Cu2CdGeTe2S2 (No. 5) by the study of doping limits (r²SCAN, against HSE06's band edges) => n-type Fermi-level limit below E_C 0.42 eV, p-type Fermi-level pinning energy above the valence-band maximum 0.01 eV, larger of the n-type and p-type doping limits 0.42 eV
K4P2O7 (No. 194) by HSE06 => calculated bandgap 5.37 eV
Bi2ZnO4 (C2/m) by r²SCAN+rVV10 => bulk elastic modulus 71 GPa
Ba8Pt8WTe7O48 (No. 149), (11-20) surface by r2SCAN => surface formation energy 1.62 J m-2
La3Mg5 (No. 65) by r2SCAN => bulk elastic modulus 34 GPa
Nb6PtCu (No. 200), (111) surface by r2SCAN => surface formation energy 2.34 J m-2
LiAlSe2 (No. 33) by HSE06 => calculated E_g^dir 4.17 eV, bandgap calculated with spin–orbit coupling (SOC) 4.05 eV; vs expt.: band gap 3.6 eV (powder, optical band gap)
AgAu7 (No. 225), (110) surface by r²SCAN+rVV10 => work function φ 5.01 eV
Y2Pd6Sn (P-3m1) by r²SCAN+rVV10 => E_form -0.77 eV atom⁻¹
Ba3CeRu2O9 (P63/mmc) by r2SCAN (remark: the magnetic order is undecided) => maximum local moment m_max 0.78 μ_B, volume magnetization μ_0M 0.00 T
AgNbO3 (No. 63) by r²SCAN+rVV10 => D_calc 6.89 g/cm^3, formation energy ΔE_cp relative to the most competing phases 8 meV per atom, crystal binding energy relative to isolated atoms 5.81 eV atom⁻¹; vs expt.: AgNbO3 (phase not stated): density 6.8 g/cm³ (theoretical (X-ray) density)
PdSbAs (No. 198) by r²SCAN+rVV10 => E_form -0.35 eV atom⁻¹
Pr2Tb3Si4 (No. 62) by r2SCAN (remark: 4f moments left out) => maximum local moment m_max 0.14 μ_B, volume magnetization μ_0M 0.07 T, abs((N_↑ − N_↓)/(N_↑ + N_↓)) at E_F 32 %, E(lowest non-FM order) − E(FM) 6 meV per magnetic atom
1T-Li2MnO2 by r²SCAN+U => D_calc 3.65 g/cm^3, formation energy ΔE_cp relative to the most competing phases 6 meV per atom
post-perovskite NaMgF3 by r²SCAN+rVV10 => calculated bandgap 7.94 eV
Nd3IrSi2 (No. 62), (100) surface by r2SCAN => surface formation energy 1.06 J m-2
AuAlS2 (No. 122) by r²SCAN, harmonic => r2SCAN-calculated lowest optical vibrational frequency at Γ (minus sign for imaginary modes) -51 cm⁻¹, highest optical phonon frequency at the Gamma point calculated with r2SCAN without LO/TO splitting 445 cm⁻¹, minimum r2SCAN phonon frequency at cell-doubling zone-boundary points (negative if imaginary) -23 cm⁻¹, frequency of the most unstable phonon mode from r2SCAN (negative, or 0 if all modes are stable) -51 cm⁻¹, ω_max (r2SCAN) 489 cm⁻¹
LaAu3 (P63/mmc) by r2SCAN => D_calc 13.35 g/cm^3, crystal binding energy relative to isolated atoms 4.29 eV atom⁻¹, density of states at the Fermi energy 0.36 per eV per atom
paramontroseite VO2, (101) surface by the study of adsorption in HSE06 (starting from r²SCAN's structures) => OH adsorption energy (HSE06) 0.25 eV
TbCuTe2 (No. 156) by r2SCAN => splitting between the lowest and next conduction bands at the conduction band minimum 1.91 eV, closest approach in energy of the top valence band to the next lower band around the VBM 0.00 eV, effective hole mass m_h* along the direction of smallest mass 0.30 m_0, hole effective mass in the heaviest direction 0.57 m_0, depth of the highest opposite-spin valence state below the valence band maximum 0.00 eV, energy separation between the highest and second-highest valence bands at the VBM k-point 0.01 eV
TiSn7O16 (Immm) by r2SCAN => calculated bandgap 2.33 eV
TlSnS3 (No. 2) by r2SCAN => mean atomic volume 27.6 Å3/atom
CoAl2O4 (No. 227) by r2SCAN => maximum local moment m_max 2.43 μ_B, volume magnetization μ_0M 0.00 T, E(lowest non-FM order) − E(FM) -17 meV per magnetic atom; vs expt.: ordered moment 1.9 μB (spinel, for Co, 3 K, neutron powder diffraction)
Hf3Pd2In3 (No. 189) by r2SCAN => bulk elastic modulus 125 GPa
K2Ni3F8 (No. 166) by r²SCAN+U => E_form -2.52 eV atom⁻¹
ZrNiAl-type ScRuSi by PBEsol => E_form -0.95 eV atom⁻¹
L21 ScNi2Ga by r2SCAN => elongation of the crystal's equilibrium form 1, flatness of the Wulff polyhedron 1, average surface energy γ_avg of the Wulff particle 1.506 J m-2, formation energy at a particle size of 5 nm -0.395 eV atom⁻¹, particle sphericity from the Wulff construction 0.91
PrSF (No. 129) by r²SCAN+rVV10 => E_form -3.40 eV atom⁻¹
TiGeSi (No. 63), (151) surface by r2SCAN => surface formation energy 1.31 J m-2
MgV3O6 (No. 12) by r2SCAN => total magnetic moment per atom 0.00 Bohr magnetons per atom
Sc5Ge2 (No. 15), (20-1) surface by r2SCAN => E_ad (intact NH3, r2SCAN) -1.31 eV
ε-Ag2V4O11, neutral oxygen vacancy (Vac_O) by r²SCAN+rVV10 (remark: unsure) => ΔM_tot per vacancy 0.00 μ_B